Calculated properties

Within DFT-LDA, Au₂RhY [I4/mmm] is found to have a volume per atom of 17.2 Å^3/atom.

Within DFT-LDA, nitrogen incorporated on the oxygen sublattice (4-fold site) in Ba₂NaO₉Ta₃ [P-3m1] (1/18 substitution) (remark: doubtful: it includes the strain energy of another functional's geometry) is found to have a substitution energy E_sub of 2.44 eV.

Within DFT-LDA, a (110)-oriented surface of Pb₂SSe₃Sn₂ [P4mm] (14.9 Å slab) (remark: doubtful: it includes the strain energy of another functional's geometry) is found to have a surface energy σ of 0.38 J/m2.

Al₃As₂InP₂ [Pmm2] was studied in DFT-LDA, where its mixing energy relative to InAl₃As₄ and InAl₃P₄ in the Pmm2 structure equals 6.884 meV per atom.

O₃SnTa [C2] was studied in r²SCAN+D3(BJ)-ATM, where its volume per atom equals 16.5 Å^3/atom. When O3SnTa (Pm-3m) is measured, the volume is 11.68 Å³/atom (diffraction).

Within GGA-PBEsol, a (010)-oriented surface of CFe₂Sn₂Y₂ [C2/m] (8.1 Å slab) is found to have a surface energy σ of 1.79 J/m2.

Within r2SCAN meta-GGA, the neutral bismuth vacancy (site 1 of 2) in AsBi₃Sc₄ [Cmmm] (32-atom cell, chemical potentials of the pure elements) is found to have a formation energy of 2.50 eV.

Within GGA-PBEsol, a (100) surface slab of InNi₂Sn₂ (t_film ≈ 9 Å, surface ∥ parent {100}_tet, Si replacing the outermost Sn) is found to have a mean NN distance of 2.450 Å, a geometric thickness (center to center of the outermost atoms) of 7.091 Å and a nearest-neighbor distance between a substituted site and the rest of the film of 2.301 Å.